Calculations on Ta2Rh in I4/mcm with DFT-PBEsol yield an enthalpy of formation of -0.30 eV atom⁻¹.
Calculations on RuNi2Si6 in Immm with PET-OMat-S (machine-learned potential) (remark: without LO-TO splitting) yield a highest-frequency Γ mode without LO–TO splitting of 375 cm-1.
With r2SCAN+D3(BJ)-ATM, we obtain for TaNbV2O10 in Pm (remark: doubtful: it includes the strain energy of another functional's geometry) an enthalpy of formation of -2.70 eV atom⁻¹.
Calculations on BaSrZrTiO6 in No. 131 with DFT-PBEsol (remark: doubtful) yield a direction-averaged hole mass m_h (harmonic mean) of 1.201 mₑ.
With DFT-PBEsol, we obtain for ZrTi3NbN5 in No. 107 an enthalpy of formation of -1.77 eV atom⁻¹.
With DFT-PBE, we obtain for a freestanding sheet of WSSe (remark: doubtful) a workfunction of 4.75 eV.
With MACE-MPA-0 (machine-learned potential), we obtain for Cu2ClI in No. 166 (remark: without LO-TO splitting) a highest-frequency Γ mode without LO–TO splitting of 153 cm-1.
With DFT-PBEsol, we obtain for cubic PbHfO3 in No. 221 a computed band gap of 2.40 eV. Measurements on PbHfO3 (perovskite, Pbam) find a band gap of 3.4 eV (optical measurement).
With DFT-PBE, we obtain for VWN2 in No. 25 (+0.8% equibiaxial strain in (001)) a density of states within about 0.2 eV of the Fermi energy of 0.500 states/eV per atom, a strain-induced change in total energy of 2.856 meV per atom and a half-trace of the in-plane stress tensor (compression negative) of 6.405 GPa.
With PBE+D3(BJ), we obtain for HfTe2 in No. 164 an average volume per atom of 28.6 A^3/atom.
With PBE0@PBE, we obtain for Mg3SSe2 in No. 156 (under uniaxial strain of -1.5% in the [11-20] direction, other dimensions fixed) a computed band gap of 4.21 eV.
With PBE+D3(BJ), we obtain for Ga4Te2SeS in No. 156 a computed band gap of 0.25 eV.
Calculations on Sc8InGaAl2N12 in No. 2 (-4.5% biaxial strain parallel to (001), zero out-of-plane strain) with DFT (r2SCAN) (remark: doubtful) yield a direction-averaged optical dielectric constant of 8.348 and a n_∞ (orientational average) of 2.889.
Calculations on Nb2W3S5Se5 in No. 8 with PBE+D3(BJ) yield an enthalpy of formation of -0.86 eV atom⁻¹.
With DFT-PBE, we obtain for EuGa3Al in I4mm (+1.6% uniaxial strain along [001]) a cell length a of 4.410 Å, a lattice constant c of 10.82 Å, a calculated density of 6.127 g cm⁻³, a ⟨d_NN⟩ of 2.725 Å, a smallest first-neighbour distance of aluminum of 2.521 Å and a longest Al–neighbour distance in the first coordination sphere of 2.623 Å.
Calculations on Mg14CdSb in No. 187 with DFT (r2SCAN) yield an average volume per atom of 22.2 A^3/atom.
With LDA (VWN), we obtain for Fe7Pt8Ni in No. 65 (at 4 GPa) a density of states within about 0.4 eV of the Fermi energy of 0.967 states/eV per atom, a spin polarization around the Fermi energy of -24.60 % and a largest local magnetic moment (spin contribution) of 2.828 Bohr magnetons.
Calculations on MnS in P63/mmc with WC yield a net spin moment of 0.00 μB per atom.
With DFT-PBE, we obtain for Ge9Si5 in R3m (-0.8% biaxial strain in the (0001) plane) a strain-induced change in total energy of 1.602 meV per atom and a half-trace of the in-plane stress tensor (compression negative) of -1.446 GPa.
Calculations on α-FeSO4 in Cmcm (spins alternating (110) planes) with revPBE yield a net spin moment of 0.00 μB per atom.
With DFT-PBE, we obtain for SnBiSbS4 in No. 119 (at 1 GPa) a ΔV/V_0 of -1.881 %.
Calculations on Na2PtH4 in No. 139 with DFT-PBEsol yield an enthalpy of formation of -0.38 eV atom⁻¹.
Calculations on YCoO3 in No. 99 (at 6 GPa) with DFT-PBEsol yield a cell length a of 3.614 Å, a lattice constant c of 3.810 Å, a calculated density of 6.535 g cm⁻³, a ⟨d_NN⟩ of 1.923 Å and an average nearest-neighbor distance at the 4-coordinate Y site of 2.341 Å.
Calculations on 2H-ZnS with HSE06@PBE yield a computed minimum direct energy gap of 3.214 eV. Measurements on ZnS (P63mc) find a band gap of 3.91 eV (2H, 2 K, gap at Gamma).